Simulation summary

formula, space group, system, lab value, theory, result
demicheleite-(I) (BiSI), Pnma, -, -, r2SCAN+rVV10, lowest optical phonon frequency at Γ 27 cm-1; highest Γ-point phonon frequency including LO–TO splitting 300 cm-1; average frequency ω_avg of the polar lattice vibrations 49 cm-1
CuPt-ordered InGaP₂, -, -, -, HSE06, volume 23.0 Å^3/atom
tetragonal LiCaSiPN₄, I4̄, -, -, r2SCAN+rVV10, D_calc 3.15 g/cm³; energy relative to the most stable decomposition products 9 meV/atom; cohesive energy of the solid 5.21 eV per atom
rhombohedral LuYTe₃, R3̄, -, -, HSE06, calculated direct gap Eg^dir 1.99 eV
cubic GeF₄, I4̄3m, -, volume 16.50 Å³/atom (diffraction), r2SCAN, volume 15.7 Å^3/atom
rhombohedral SrCdSn₂O₆, R3, -, -, r2SCAN, formation energy per atom -2.03 eV per atom
1T-PtSe₂, P3̄m1, -, -, HSE06 with spin-orbit coupling, "HSE06+SOC band gap 0.19 eV; E_inv (HSE06, negative for inverted bands) 1.90 eV; topological gap (HSE06) 0.00 eV"
Li4Bi2Te, I4/mmm, -, -, optB86b-vdW, formation energy per atom -0.62 eV per atom
ThGeO4, I41/amd, compare: mixture, -, BEEF-vdW against the same mixture, ΔE vs. competing-phase mixture (BEEF-vdW) -56 meV/atom
orthorhombic InAsO₄, Cmcm, -, -, PBE, volume 13.8 Å^3/atom
TaI5, Pnma, -, -, r2SCAN, principal component of the electric field gradient at the iodine nucleus -41.81 10²¹ V/m²; asymmetry parameter of the electric field gradient at the iodine site 0.30; highest ¹²⁷I nuclear quadrupole resonance (NQR) frequency 205.2 MHz
tetragonal KAgBeF₄, I4̄, -, -, r2SCAN+rVV10, magnetic moment 0.00 μ_B/atom
CsAgIBr, Cmcm, -, -, "at 0 K, the Pockels tensor", largest component of the clamped Pockels tensor 0.00 pm/V; highest ratio of constant-strain n³r to relative permittivity along the field 0.00 pm/V; clamped Pockels figure of merit n³r maximised over direction 0.0 pm/V
Hf4Zr4N, P-3m1, -, -, "PET-OMAD, quasi-harmonic to first order (on a structure that the potential relaxed and DFT didn't)", average linear thermal expansion coefficient at 300 K (machine-learning potential) 7.2 ppm/°C; average coefficient of linear thermal expansion between 300 and 1000 K from a machine-learned interatomic potential 7.6 ppm/°C; Grüneisen parameter γ at 300 K (MLIP) 1.16; linear thermal expansion coefficient along the a axis at 300 K from a machine-learning potential 5.7 ppm/°C; coefficient of thermal expansion in the b direction at 300 K calculated with a machine learning interatomic potential 5.7 ppm/°C; linear thermal expansion coefficient αc at 300 K calculated with a machine learning interatomic potential 10.2 ppm/°C
cubic Cs₂NaLaBr₆, -, -, -, r2SCAN, optical dielectric constant 2.91
orthorhombic Rb₂PdSe₂, Immm, -, -, r2SCAN+rVV10, lowest optical phonon frequency 55 cm-1; highest Γ-point phonon frequency including LO–TO splitting 244 cm-1